DFT results

With DFT-PBE, we obtain for TbCo4P12 (Im-3) a cell length a of 7.795 Å.

Calculations on AlCu (P21/m) (-1% biaxial strain in the (010) plane) with DFT-PBEsol yield a cell length a of 6.138 Å, a b of 2.723 Å, a lattice constant c of 6.694 Å, a density ρ of 5.643 g cm⁻³, a mean nearest-neighbor separation of 2.490 Å and a minimum first-shell distance around Al of 2.485 Å. When unstrained AlCu (body-centered orthorhombic) is measured, the density is 5.13 g/cm³.

With DFT-PBEsol, we obtain for 3C-barium ruthenate (+2% uniaxial strain along [111]) a cell length a of 3.983 Å, a density ρ of 7.528 g cm⁻³, a mean nearest-neighbor separation of 2.152 Å, a minimum first-shell distance around Ba of 2.793 Å, a maximum first-shell Ba–neighbour separation r_max of 2.840 Å and a ⟨ε⊥⟩ of -0.549 %. Experiment gives unstrained BaRuO3 (Pm-3m) a = 4.006 Å (powder X-ray diffraction).

With PBE+U, we obtain for Sr2CaCr2O7 (Cmcm) a cell length a of 20.22 Å, a b of 5.453 Å and a lattice constant c of 5.400 Å.

Calculations on Pb3SnRu2O9 (P4/mmm) (+1% biaxial strain in the (110) plane) with DFT-PBEsol yield a cell length a of 3.989 Å, a lattice constant c of 12.06 Å, a density ρ of 9.404 g cm⁻³, a mean nearest-neighbor separation of 2.140 Å, a minimum first-shell distance around Ru of 1.947 Å and a maximum first-shell Ru–neighbour separation r_max of 1.994 Å.

With DFT (r2SCAN), we obtain for Si5C7 (Cm) a cell length a of 12.70 Å, a b of 2.769 Å, a lattice constant c of 7.284 Å, a density ρ of 2.959 g cm⁻³, a mean nearest-neighbor separation of 1.707 Å and a lattice angle β of the conventional cell of 100.3 deg.

With DFT-PBE, we obtain for La7Os2Ni2B9 (C2/m) a cell length a of 12.89 Å, a b of 5.415 Å, a lattice constant c of 12.19 Å and a lattice angle β of the conventional cell of 111.6 deg.

With PBE+D3(BJ), we obtain for SnO (Pmn21) (+0.5% biaxial strain in the (010) plane) a cell length a of 3.367 Å, a b of 5.710 Å, a lattice constant c of 3.887 Å, a density ρ of 5.986 g cm⁻³, a mean nearest-neighbor separation of 2.152 Å and a minimum first-shell distance around O of 2.152 Å. As measured, unstrained SnO (cubic or tetragonal) has a density of 6.446 g/cm³.

Calculations on NaLaTi2O6 (I-42m) (-0.75% uniaxial strain along [001]) with DFT-PBEsol yield a cell length a of 5.417 Å, a lattice constant c of 7.738 Å, a density ρ of 5.172 g cm⁻³, a mean nearest-neighbor separation of 2.050 Å, a minimum first-shell distance around Ti of 1.935 Å and a maximum first-shell Ti–neighbour separation r_max of 1.950 Å.

With DFT-PBEsol, we obtain for Fe2Co3PtNi2 (Pmmm) a cell length a of 3.584 Å, a b of 3.598 Å, a lattice constant c of 6.993 Å, a density ρ of 11.07 g cm⁻³, a mean nearest-neighbor separation of 2.469 Å and a minimum first-shell distance around Ni of 2.460 Å.

With DFT (r2SCAN), we obtain for In5Ga3P3Sb5 (Pm) (+1.2% biaxial strain in the (100) plane) a cell length a of 7.472 Å, a b of 4.397 Å, a lattice constant c of 14.62 Å, a density ρ of 5.223 g cm⁻³, a mean nearest-neighbor separation of 2.587 Å and a minimum first-shell distance around In of 2.592 Å.

Calculations on Ga4AlIn3Sb8 (R3m) with DFT (LDA) yield a cell length a of 8.777 Å, a lattice constant c of 21.57 Å, a density ρ of 5.624 g cm⁻³ and a mean nearest-neighbor separation of 2.655 Å.

Calculations on Sr2HfMnO6 (P4/mmm) (+1.2% biaxial strain in the (001) plane) with DFT-PBEsol (remark: not the ground state) yield a cell length a of 4.036 Å, a lattice constant c of 7.754 Å, a density ρ of 6.634 g cm⁻³, a mean nearest-neighbor separation of 2.098 Å, a minimum first-shell distance around Hf of 2.018 Å and a maximum first-shell Hf–neighbour separation r_max of 2.052 Å.

Calculations on Zr4VC5 (R-3m) (+1.5% biaxial strain in the (0001) plane) with DFT-PBEsol yield a cell length a of 3.286 Å, a lattice constant c of 39.01 Å, a density ρ of 6.499 g cm⁻³, a mean nearest-neighbor separation of 2.287 Å, a minimum first-shell distance around V of 2.196 Å and a maximum first-shell V–neighbour separation r_max of 2.196 Å.

Calculations on tetragonal potassium niobate with DFT-PBEsol yield a cell length a of 3.970 Å, a lattice constant c of 4.061 Å, a density ρ of 4.670 g cm⁻³, a mean nearest-neighbor separation of 2.097 Å, a minimum first-shell distance around K of 2.774 Å and a maximum first-shell K–neighbour separation r_max of 2.907 Å. Experiment gives KNbO3 (P4mm) a = 3.997, c = 4.063 Å (tetragonal). Experiment gives KNbO3 (distorted perovskite, Amm2) a density of 4.62 g/cm³.

With DFT-PBEsol, we obtain for hcp Ru (P63/mmc) (-2.4% biaxial strain in the (11-20) plane) a cell length a of 2.655 Å, a lattice constant c of 4.141 Å, a density ρ of 13.01 g cm⁻³, a mean nearest-neighbor separation of 2.576 Å, a minimum first-shell distance around Ru of 2.576 Å and a maximum first-shell Ru–neighbour separation r_max of 2.738 Å. Experiment gives unstrained Ru (P63/mmc) a density of 12.44 g/cm³. Experiment gives unstrained Ru (hcp (A3), P63/mmc) a = 2.705, c = 4.281 Å (293 K).

Calculations on Zr3AlN (Cmcm) (-0.5% biaxial strain in the (001) plane) with DFT-PBE yield a cell length a of 3.352 Å, a b of 11.51 Å, a lattice constant c of 9.045 Å, a density ρ of 5.986 g cm⁻³, a mean nearest-neighbor separation of 2.394 Å and a minimum first-shell distance around N of 2.256 Å. Experimentally, Zr3AlN (Cmcm) has a = 3.369, b = 11.498, c = 8.982 Å (single crystal, single-crystal X-ray diffraction, on the paper's own axes).

With DFT-PBEsol, we obtain for GaAlP2 (R3m) (at 3 GPa) a cell length a of 3.816 Å, a lattice constant c of 18.69 Å, a density ρ of 3.353 g cm⁻³ and a mean nearest-neighbor separation of 2.335 Å.

With DFT-PBE, we obtain for ordered Zr0.5Ti0.5Si (P21/m) (-0.5% biaxial strain in the (100) plane) a cell length a of 5.196 Å, a b of 3.705 Å, a lattice constant c of 6.777 Å, a density ρ of 4.971 g cm⁻³, a mean nearest-neighbor separation of 2.545 Å and a minimum first-shell distance around Ti of 2.603 Å.

With DFT-PBE, we obtain for Zn2STe (P3m1) (P3m1 order with 25% unlike pairs) a cell length a of 4.111 Å, a lattice constant c of 13.43 Å, a density ρ of 4.906 g cm⁻³ and a mean nearest-neighbor separation of 2.457 Å.

With DFT-PBEsol, we obtain for MoSi3C4 (P3m1) a cell length a of 3.088 Å, a lattice constant c of 10.59 Å, a density ρ of 4.335 g cm⁻³, a mean nearest-neighbor separation of 1.902 Å, a minimum first-shell distance around Si of 1.881 Å and a maximum first-shell Si–neighbour separation r_max of 1.920 Å.

With DFT-PBE, we obtain for a sheet of MoSTe a cell length a of 3.365 Å, a mean nearest-neighbor separation of 2.532 Å and a thickness d from the bottommost to the topmost atom of 3.377 Å.

Calculations on AuCu6 (R-3m) with DFT-PBEsol yield a cell length a of 2.631 Å, a lattice constant c of 43.36 Å, a density ρ of 11.08 g cm⁻³, a mean nearest-neighbor separation of 2.513 Å, a minimum first-shell distance around Au of 2.631 Å and a maximum first-shell Au–neighbour separation r_max of 2.733 Å.

Calculations on zinc metastannate (C2/m) with DFT-PBE yield a cell length a of 13.04 Å, a b of 3.276 Å, a lattice constant c of 6.175 Å, a density ρ of 6.026 g cm⁻³, a mean nearest-neighbor separation of 1.988 Å and a lattice angle β of the conventional cell of 104.2 deg.